| Compound | Symmetry | System | Method | Volume [Å³ per atom] | lab value |
|---|---|---|---|---|---|
| orthorhombic Sr₄Pd₄Sb₃As | Imm2, No. 44 | - | PET-OMAD-S (machine-learned potential) | 25.7 | - |
| rhombohedral TbTlSe₂ | R-3m, No. 166 | - | PBEsol | 28.0 | - |
| Mg2PAs3 | Cmc21 | - | r2SCAN | 24.4 | - |
| TiTaGaC | P-3m1 | -1.5% biaxial strain in the (0001) plane | r2SCAN | 13.6 | - |
| trigonal Ti₃TaGa₂N₂ | P3m1, No. 156 | - | SG4 | 12.9 | - |
| monoclinic CsRbAuSb | P2₁/m, No. 11 | - | PBEsol | 38.3 | - |
| TiAl3-type TaNi₃ | - | - | r²SCAN+rVV10 | 11.9 | volume = 12.26 Å³/atom (diffraction) |
| tetragonal YZr₂Rh | P4mm, No. 99 | - | MS-PBEl | 22.4 | - |
| LiO8 | P-1 | - | r²SCAN+D3(BJ) | 9.9 | - |
| CaRhO6I | P312 | - | MACE-MPA-0+D3(BJ) (machine-learned potential) | 13.2 | - |
| In3Ga2Al2As7 | I-4m2 | - | LDA | 24.5 | - |
| tetragonal V₃Nb | P4/mmm, No. 123 | - | LDA | 13.7 | - |
| rhombohedral ZnInAsS | R3m, No. 160 | - | HSE06 | 24.5 | - |
| Y2BiSbO8 | Cmmm | - | PBEsol | 13.8 | - |
| beta-cristobalite-type GeO₂ | I-42d, No. 122 | +1.2% uniaxial strain along [001] | PBEsol | 16.1 | unstrained GeO2 (P42/mnm): volume = 9.23 Å³/atom (diffraction) |
| monoclinic SrGeNb₂O₈ | C2/m, No. 12 | - | SevenNet-0 (machine-learned potential) | 16.0 | - |
| Ba4Ge3O10 | I4/mmm | +1.5% uniaxial strain along [110] | PBEsol | 13.1 | - |
| tetragonal Sn₂SSe | I4₁/amd, No. 141 | - | r2SCAN | 25.9 | - |
| TiV2Ga4 | I4/mmm | - | PBEsol | 14.4 | - |
| monoclinic Na₃LiSr₂O₄ | Cm, No. 8 | - | r2SCAN | 14.5 | - |
| tetragonal Zr₅Cr | P4/mmm, No. 123 | - | r2SCAN | 21.7 | - |
| cubic ZnTe | F-43m, No. 216 | -1% biaxial strain in the (001) plane | r²SCAN+D3(BJ)+SOC | 27.8 | unstrained ZnTe (F-43m): volume = 28.22 Å³/atom (diffraction) |
| orthorhombic VMo₃ | Immm, No. 71 | - | mBEEF | 14.8 | - |
| orthorhombic CaIn₂Te₄ | Cccm, No. 66 | - | LDA | 32.4 | - |
| LaCoAl6 | P4/mmm | - | PBEsol | 18.2 | - |
| SrN6 | Fddd | at 2.5 GPa | HSE06 | 14.3 | - |
| tetragonal Zr₂Ag₃ | I4/mmm, No. 139 | - | LDA | 18.2 | - |
| tetragonal Na₂BrF | P4/mmm, No. 123 | - | PBEsol+D3(BJ) | 19.5 | - |
| SrMn2Sn2 | I4/mmm | - | r2SCAN | 25.0 | - |
| tetragonal YTiO | P4/nmm, No. 129 | - | TM | 15.4 | - |
| orthorhombic Ba₂Ag₃Ga | Pmm2, No. 25 | - | HISS | 30.2 | - |
| In4B3Sb3As4 | R3m | - | PBEsol | 22.6 | - |